{"compound": "rock salt ScN", "experimental value": "formation enthalpy = -75 kcal/mol, or -1.63 eV/atom (298 K)", "method": "r2SCAN meta-GGA", "formation enthalpy [eV atom⁻¹]": -2.18}
{"compound": "Ni2SiO4 spinel", "method": "derived from displacements and Berry phases for the dielectric response (r2SCAN+U)", "mean polar phonon frequency [cm-1]": 420}
{"compound": "Cs2GeAs2", "space_group": "Ibam", "method": "vdW-DF-cx", "average volume per atom [Å^3/atom]": 35.9}
{"compound": "Y2MnFeO6", "space_group": "P21/c", "method": "HSE06 hybrid DFT", "MFP below which phonons contribute 50% of κ_lat at 300 K (HSE06, BTE) [nm]": 23.5, "HSE06-BTE ratio of four-phonon to total scattering for heat-conducting modes at T = 300 K [%]": 9.9}
{"compound": "ScGaS3", "space_group": "Cmc21", "method": "HSE06+D3", "highest Γ-point phonon frequency without LO–TO splitting (HSE06) [cm-1]": 391}
{"compound": "MgZnS2", "space_group": "I-42d", "system": "temperature: 600, bands: hse06, carriers: holes, doping: 19", "method": "r2SCAN's bands fitted to HSE06's (with spin-orbit coupling)", "E_g used (HSE06+SOC) [eV]": 3.96}
{"compound": "CaTi2SnO6", "space_group": "Amm2", "method": "r2SCAN meta-GGA", "bulk modulus B_0 [GPa]": 95}
{"compound": "SrFe2OS2", "space_group": "Pmmn", "experimental value": "ordered moment = 3.31 μB (for Fe, 10 K, neutron powder diffraction)", "method": "r2SCAN meta-GGA", "maximum local magnetic moment [μ_B]": 2.93, "spontaneous magnetization [T]": 0.00, "min(E_non-FM) − E_FM [meV per magnetic atom]": -78}
{"compound": "Ti3MoRh", "space_group": "Cmcm", "method": "r2SCAN meta-GGA", "formation enthalpy [eV atom⁻¹]": -0.45}
{"compound": "Sr2Bi2O2Se3", "space_group": "C2/m", "method": "the Bethe-Salpeter equation for an X-ray absorption spectrum (on r2SCAN's bands)", "Bethe–Salpeter O 1s photoabsorption cross section at the lowest-energy peak [Mb]": 2.03}
{"compound": "(001)-oriented La3BiTe2 surface", "space_group": "Cmmm", "method": "r2SCAN meta-GGA", "surface formation energy [J/m2]": 0.48}
{"compound": "Zr5CuPb3", "space_group": "P63/mcm", "method": "r2SCAN meta-GGA", "ρ [g/cm^3]": 9.63, "formation energy with respect to competing phases [meV/atom]": -44, "cohesive energy [eV atom⁻¹]": 4.92, "D(E_F) [per eV per atom]": 0.68}